First-principles data

crystal; symmetry; case; method; V/N [A^3/atom]; measured
TlInSe (thallium indium selenide); C2/m, no. 12; -; DFT (PBEsol); 28.6; -
MgVO3; Cmcm; -; DFT (PBEsol); 13.9; MgVO3 (Cmmm): volume 13.88 Å³/atom (diffraction)
SnZnCu₂S₃Se; Cc, no. 9; (001) biaxial strain, ε = +1%; DFT (PBEsol); 20.5; -
Ga2AlB2As5; Cm; Cm order with 50% unlike pairs; DFT (r2SCAN); 18.9; -
MnFe₅GeGa; Amm2, no. 38; under uniaxial strain of +1.5% in the [010] direction; DFT (PBEsol); 11.5; -
BiCN₂F; Cmcm, no. 63; -; DFT (r2SCAN); 12.8; -
B2 AlRu; Pm-3m, no. 221; -; LAK; 13.6; volume 13.39 Å³/atom (diffraction)
Lu₂C (lutetium carbide); R-3m, no. 166; -; hybrid DFT (HSE06); 21.0; -
ordered Ga₀.₄Al₀.₆P; R3m, no. 160; under uniaxial strain of +1.2% in the [11-20] direction; DFT (r2SCAN); 20.5; -
fluorite-type SiO2; Fm-3m; -; BKS (force field); 6.8; SiO2 (P3121): volume 12.58 Å³/atom (diffraction)
VRh; P4/mmm; -; r²SCAN+SOC; 13.4; volume 13.58 Å³/atom (diffraction)
HfAgGe2; P4/nmm; -; hybrid DFT (HSE06); 17.8; -
LaAu4In3; P4/mmm; -; PET-OMAD-S (machine-learned potential); 23.2; -
LaAuSi; P63mc; -; DFT (PBEsol); 22.6; -
Hf₃Fe₄Al intermetallic; R-3m, no. 166; -; DFT (r2SCAN); 14.2; -
Be3Zn3S4Te2; P3m1; +1.5% biaxial strain in the (0001) plane; DFT (r2SCAN); 20.2; -